Calculated properties

C-type lutetium pyrosilicate
functional: HSE06
volume: 13 Å^3/atom
experiment: volume 12.51 Å³/atom (293 K, diffraction)

GaSCl (R3m, no. 160)
functional: HSE06+D3
volume: 24 Å^3/atom

LiNbO3-type lithium tantalate, uniaxial [1-100] strain of +1%
functional: PBEsol
volume: 11 Å^3/atom
experiment: unstrained LiTaO3 (R3c): volume 10.56 Å³/atom (diffraction)

FePt3Cd2 (P4/mmm, no. 123)
functional: SOGGA
volume: 15 Å^3/atom

Sn2GeSe3 (C2/m, no. 12), ordered Immm structure
functional: r2SCAN
volume: 26 Å^3/atom

ScTa3 (Fm-3m)
functional: AM05
volume: 18 Å^3/atom

TaMnGe (P-62m, no. 189)
functional: PBEsol
volume: 14 Å^3/atom

YCuP2Te6 (P-31c, no. 163)
functional: r2SCAN+D3(BJ)
volume: 30 Å^3/atom

NbMoSi2C4 (P3m1), P3m1 order with 20% unlike pairs
functional: PBEsol
volume: 12 Å^3/atom

Sr3Cd2P4 (C2/m, no. 12)
functional: r2SCAN
volume: 25 Å^3/atom

TlSe-type InGaSe2 (I4/mcm)
functional: PET-MAD-S 1.6 (machine-learned potential)
volume: 26 Å^3/atom

NaCl-type cadmium sulfide, -1.5% (110) biaxial strain
functional: HSE06
volume: 20 Å^3/atom
experiment: unstrained CdS (F-43m): volume 24.81 Å³/atom (diffraction)